Calculated properties

PBEsol gives ordered Hf0.75Zr0.25O2 in P1, no. 1 an enthalpy of formation of -3.66 eV per atom. PBE gives ZrSn2GeO8 in I-4 an enthalpy of formation of -2.00 eV per atom. PET-OMAD-S (machine-learned potential) predicts that Hg3Cd3S3Te2Se in P31m, no. 157 has an enthalpy of formation of -0.30 eV per atom. PBE+D3(BJ) gives a sheet of TiSnS2Se2 in C2/m (1 layer) an enthalpy of formation of -0.69 eV per atom. RPBE gives Sc2GaN3 in P-3m1 (remark: doubtful: it includes the strain energy of another functional's geometry) an enthalpy of formation of -1.07 eV per atom. PBEsol gives Sn4AuAg3La3 in Cm, no. 8 an enthalpy of formation of -0.68 eV per atom. r2SCAN predicts that FeZr2B2 in P4/mbm, no. 127 (remark: doubtful: it includes the strain energy of another functional's geometry) has an enthalpy of formation of -0.57 eV per atom. PBE gives PdPtFe2 in P4/mmm, no. 123 an enthalpy of formation of -0.15 eV per atom. LDA predicts that CdLaLiP2 in Pmmm, no. 47 (remark: doubtful: it includes the strain energy of another functional's geometry) has an enthalpy of formation of -0.80 eV per atom. LAK gives InAl3AsSb3 in R3m (remark: doubtful: it includes the strain energy of another functional's geometry) an enthalpy of formation of -0.27 eV per atom. PBEsol predicts that Al5In2AsSb6 in Cm, no. 8 has an enthalpy of formation of -0.13 eV per atom. When ThSiO4 (I41/amd) is measured, the formation enthalpy is -2118 kJ/mol (by oxide melt solution calorimetry). LDA gives ThSiO4 in I41/amd (remark: doubtful: it includes the strain energy of another functional's geometry) an enthalpy of formation of -3.75 eV per atom. LDA gives Tl3NSe3 in R3m, no. 160 an enthalpy of formation of 0.08 eV per atom. PBE predicts that Ni3Fe2 in Immm, no. 71 has an enthalpy of formation of -0.07 eV per atom. LDA predicts that Zr2Hf5N7 in Immm, no. 71 (remark: doubtful: it includes the strain energy of another functional's geometry) has an enthalpy of formation of -2.42 eV per atom. rVV10 predicts that Bi2Li in Cmcm, no. 63 (remark: doubtful: it includes the strain energy of another functional's geometry) has an enthalpy of formation of -0.13 eV per atom. In the lab, TlSe (I4/mcm) shows a formation enthalpy of -14.57 kcal/mol, or -0.3159 eV/atom (298 K). LDA gives TlSe in I4/mcm, no. 140 an enthalpy of formation of -0.23 eV per atom. BLYP gives Cs2PtI6 in Fm-3m an enthalpy of formation of -1.17 eV per atom. MACE-MPA-0 (machine-learned potential) gives ordered Hf0.4Zr0.6N in C2/m, no. 12 an enthalpy of formation of -1.78 eV per atom. PET-OMAD-S (machine-learned potential) predicts that ordered Hf1.5Ti0.5CN in P4mm, no. 99 has an enthalpy of formation of -1.48 eV per atom. PBEsol gives IrMo in P-6m2, no. 187 (remark: doubtful: it includes the strain energy of another functional's geometry) an enthalpy of formation of -0.19 eV per atom. PBE+D3(BJ) gives ReMoSe4 in Cm, no. 8 an enthalpy of formation of -0.40 eV per atom. PET-OMAD-S (machine-learned potential) gives ordered Ga0.25Al0.75N in Cm, no. 8 an enthalpy of formation of -1.27 eV per atom. PBE gives CO2 in P6222 an enthalpy of formation of -0.61 eV per atom.